Calculated properties

- Pb3P2S8 (P213, no. 198): r²SCAN+rVV10 rate of change of the band gap with pressure -59.1 meV/GPa, calculated volumetric deformation potential of the energy gap 1.50 eV, calculated derivative of the smallest direct gap with respect to ln V 1.38 eV, incompressibility K 25.5 GPa
- PdCuSbSe3 (P212121, no. 19): r2SCAN rate of change of the band gap with pressure -29.3 meV/GPa, calculated volumetric deformation potential of the energy gap 1.13 eV, calculated derivative of the smallest direct gap with respect to ln V 1.38 eV, incompressibility K 38.6 GPa
- C2H6BaN4O5 (P21/c): r²SCAN+rVV10 rate of change of the band gap with pressure -14.7 meV/GPa, calculated volumetric deformation potential of the energy gap 0.44 eV, calculated derivative of the smallest direct gap with respect to ln V 0.38 eV, incompressibility K 30.2 GPa
- Nb2Li8O9 (P-1, no. 2): r2SCAN rate of change of the band gap with pressure 14.9 meV/GPa, calculated volumetric deformation potential of the energy gap -1.57 eV, calculated derivative of the smallest direct gap with respect to ln V -1.75 eV, incompressibility K 106 GPa
- Cu2La2Ba4O9 (P-4n2, no. 118): r2SCAN rate of change of the band gap with pressure 5.4 meV/GPa, calculated volumetric deformation potential of the energy gap -0.49 eV, calculated derivative of the smallest direct gap with respect to ln V -0.49 eV, volume dependence of the magnetic moment, ∂ln m/∂ln V -0.27, incompressibility K 90.9 GPa
- SrBiCuSe3 (P21/m): r²SCAN+rVV10 rate of change of the band gap with pressure 68.1 meV/GPa, calculated volumetric deformation potential of the energy gap -3.28 eV, calculated derivative of the smallest direct gap with respect to ln V -3.40 eV, incompressibility K 48.2 GPa
- CsLiGd2O4 (Cmcm): r2SCAN rate of change of the band gap with pressure -18.5 meV/GPa, calculated volumetric deformation potential of the energy gap 1.72 eV, calculated derivative of the smallest direct gap with respect to ln V 1.72 eV, volume dependence of the magnetic moment, ∂ln m/∂ln V 0.02, incompressibility K 92.7 GPa
- AlInBaTe4 (P4/nbm, no. 125): r²SCAN+rVV10 rate of change of the band gap with pressure -10.0 meV/GPa, calculated volumetric deformation potential of the energy gap 0.24 eV, calculated derivative of the smallest direct gap with respect to ln V -0.03 eV, incompressibility K 24.0 GPa
- Ge4TeSe3 (R3m, no. 160): r²SCAN+rVV10 rate of change of the band gap with pressure -32.0 meV/GPa, calculated volumetric deformation potential of the energy gap 1.01 eV, calculated derivative of the smallest direct gap with respect to ln V 1.03 eV, incompressibility K 31.6 GPa [expt.: Ge4TeSe3 (alloy, P63mc): bulk modulus 20 GPa (synchrotron powder XRD in a diamond anvil cell)]
- anti-K2NiF4-type K4OBr2: r²SCAN+rVV10 rate of change of the band gap with pressure 19.4 meV/GPa, calculated volumetric deformation potential of the energy gap -0.39 eV, calculated derivative of the smallest direct gap with respect to ln V -0.39 eV, incompressibility K 19.9 GPa
- AgSr2N (R-3m, no. 166): r²SCAN+rVV10 rate of change of the band gap with pressure 9.9 meV/GPa, calculated volumetric deformation potential of the energy gap -0.41 eV, calculated derivative of the smallest direct gap with respect to ln V 2.71 eV, incompressibility K 41.8 GPa
- CaC2 (Immm): r2SCAN rate of change of the band gap with pressure -49.3 meV/GPa, calculated volumetric deformation potential of the energy gap 3.01 eV, calculated derivative of the smallest direct gap with respect to ln V 3.19 eV, incompressibility K 61.1 GPa [expt.: CaC2 (CaC2-I, tetragonal, I4/mmm): bulk modulus 62 GPa (powder, in situ high-pressure XRD)]
- C6H12CaN4O9S2 (P-1, no. 2): r²SCAN+rVV10 rate of change of the band gap with pressure -11.6 meV/GPa, calculated volumetric deformation potential of the energy gap 0.33 eV, calculated derivative of the smallest direct gap with respect to ln V 0.33 eV, incompressibility K 28.1 GPa
- CsY(SeO3)Cl2 (P21/c): r²SCAN+rVV10 rate of change of the band gap with pressure -76.7 meV/GPa, calculated volumetric deformation potential of the energy gap 1.68 eV, calculated derivative of the smallest direct gap with respect to ln V 1.85 eV, incompressibility K 21.9 GPa
- Al5C3N (P63/mmc, no. 194): r2SCAN rate of change of the band gap with pressure 0.3 meV/GPa, calculated volumetric deformation potential of the energy gap -0.05 eV, calculated derivative of the smallest direct gap with respect to ln V 0.10 eV, incompressibility K 180 GPa
- O3-ScNaO2 (R-3m, no. 166): r2SCAN rate of change of the band gap with pressure 2.3 meV/GPa, calculated volumetric deformation potential of the energy gap -0.25 eV, calculated derivative of the smallest direct gap with respect to ln V -0.92 eV, incompressibility K 111 GPa